Simulation summary

HfNbC2 (P4/mmm) was studied in PET-MAD-S 1.6 (machine-learned potential), where its GH equals 177.0 GPa, its Hill Young's modulus EH equals 430.0 GPa, its elastic stiffness c11 equals 486.6 GPa, its elastic stiffness c12 equals 178.3 GPa, its elastic stiffness c13 equals 86.53 GPa and its elastic stiffness c33 equals 585.1 GPa.

Within revPBE+D3(BJ), monoclinic soda ash (+3% biaxial strain in (001), no Poisson relaxation) is found to have a calculated band gap Eg of 4.24 eV.

Within DFT-PBEsol, InAg3 (Fm-3m) is found to have a formation enthalpy of -0.05 eV/atom.

A sheet of PbSeO3 was studied in DFT-PBEsol, where its calculated lowest direct bandgap equals 1.517 eV.

Within MACE-MPA-0 (machine-learned potential), Cd2As2O7 (cadmium pyroarsenate) (Fd-3m) is found to have an isotropic aggregate VP of 6.727 km/s, a transverse elastic wave velocity in the polycrystal of 3.670 km/s and a Debye temperature from elastic constants of 544.4 K.

VZn2Ge (P4/mmm) was studied in DFT-PBE, where its near-Fermi-level density of states (DOS, window half-width ≈ 0.2 eV) equals 0.885 states/eV per atom, its ⟨vF⟩ equals 2.851 10⁵ m/s, its spin polarization near EF equals 58.16 % and its largest on-site spin moment equals 0.864 Bohr magnetons.

Nb3Mo3Al2 (R32) (+1% isotropic strain within the (0001) plane) was studied in DFT-PBEsol, where its near-Fermi-level density of states (DOS, window half-width ≈ 0.2 eV) equals 0.929 states/eV per atom, its ΔE vs. the undeformed cell equals 2.731 meV atom⁻¹ and its ⟨σ∥⟩ (tension positive) equals 2.988 GPa.

ScGaAlN3 (P3m1) was studied in PBE0, where its calculated band gap Eg equals 3.30 eV.

Within DFT-PBE, Al2GeSiO7 (Cm) (+1% biaxial strain in the (001) plane) is found to have a ΔE vs. the undeformed cell of 1.614 meV atom⁻¹ and a ⟨σ∥⟩ (tension positive) of 2.372 GPa.

cubic strontium stannate (Pm-3m) was studied in rigid-ion Morse (force field), where its volume equals 13.5 Å3/atom. Experimentally, SrSnO3 (Pnma) has a volume of 13.07 Å³/atom (diffraction).

InAl5As6 (P3m1) (sheared by +2.4% between the [1-100] and [11-20] axes) was studied in AM05, where its electron effective mass m* equals 0.33 mₑ.

Zn2SnGeO6 (R3) (-1.2% isotropic strain within the (0001) plane) was studied in DFT (LDA), where its cell length a equals 5.040 Å, its c-axis length equals 13.78 Å, its theoretical density equals 6.869 g/cc, its average nearest-neighbor distance equals 1.923 Å, its shortest Ge–X distance (X in the first shell) equals 1.867 Å and its largest Ge–ligand distance in the first coordination shell equals 1.943 Å.

Ge3Si11 (R3m) (+1% uniaxial strain along [0001], other dimensions held) was studied in DFT (LDA), where its calculated lowest direct bandgap equals 0.961 eV.

Within PBE+U, Cu2Cr6B4O17 (Cm) is found to have a largest on-site spin moment of 2.930 Bohr magnetons.

Within DFT-PBE, V2H (divanadium hydride) (C222) is found to have a formation enthalpy of -0.15 eV/atom.

Within DFT (LDA), Ba2ZrTiO6 (P4mm) (-1% uniaxial strain along [100]) is found to have a lowest optical phonon frequency at Γ (imaginary shown as negative) of 91.96 cm-1.